DFT results

In4Al4As7Sb (space group Pm) ((001) biaxial strain, ε∥ = +1%, ε⊥ = 0) was studied in HSE06@PBE, where its calculated smallest direct gap equals 0.795 eV.

Within HSEsol, Hf2S3Se (space group P3m1) is found to have a calculated smallest direct gap of 2.164 eV.

Within GFN1-xTB (tight binding), Ge3Si (space group P-6m2) (uniaxially strained by +1.5% along [0001]) is found to have a calculated smallest direct gap of 0.416 eV.

Within HSE03, a 2D sheet of SnScSbTe4 is found to have a calculated smallest direct gap of 0.755 eV.

Pb2YBiO6 (space group P4/mmm) (on the lattice of Pb2ScBiO6) was studied in r²SCAN, where its calculated smallest direct gap equals 0.210 eV.

Within HSE, Cd2ZnS2Se (space group I-4m2) is found to have a calculated smallest direct gap of 2.117 eV.

Ba2ZrPbO6 (space group P4/mmm) (uniaxially strained by +3% along [001]) was studied in GW (G0W0@PBE), where its calculated smallest direct gap equals 0.877 eV.

Within HSE06@PBE, Ba3AlPO7 (space group P63mc) is found to have a calculated smallest direct gap of 4.952 eV.

Within r2SCAN0, Pb2TiHfO6 (space group Pmm2) (-3% biaxial strain in the (001) plane) is found to have a calculated smallest direct gap of 4.624 eV.

Within GW (G0W0@PBE), anatase-type SnO2 (biaxial ε∥ = -3%, (100) plane) is found to have a calculated smallest direct gap of 4.073 eV. Experiment gives unstrained SnO2 (P42/mnm) a band gap of 3.5 eV (approximate).

Within GW (G0W0@PBEsol), zinc-blende MgTe is found to have a calculated smallest direct gap of 3.505 eV. As measured, it has a band gap of 3.5 eV (quoted in the Experimental column of Table 1).

h-BN (uniaxially strained by -2% along [1-100]) was studied in vdW-DF-C09, where its calculated smallest direct gap equals 3.180 eV. Experimentally, BN (hexagonal layered, P63/mmc) has a smallest direct gap of 6.36 eV (film, 300 K, photocurrent excitation spectroscopy).

Within GGA-PBE, HfZr3O8 (space group R-3m) is found to have a calculated smallest direct gap of 3.752 eV.

Within GW (G0W0@PBE), alpha-CsCl ((111) biaxial strain, ε∥ = +1.5%, ε⊥ = 0) is found to have a calculated smallest direct gap of 7.790 eV. Measurements on unstrained CsCl (Pm-3m) find a band gap of 8.1 eV.

Within HSE06@PBE, 2H-Si is found to have a calculated smallest direct gap of 1.629 eV. In the lab, Si (phase not stated) shows a smallest direct gap of 3.4 eV (4 K).

Within HSE06@PBE, W3MoS3Se5 (space group P3m1) (uniaxially strained by -1% along [11-20]) is found to have a calculated smallest direct gap of 1.991 eV.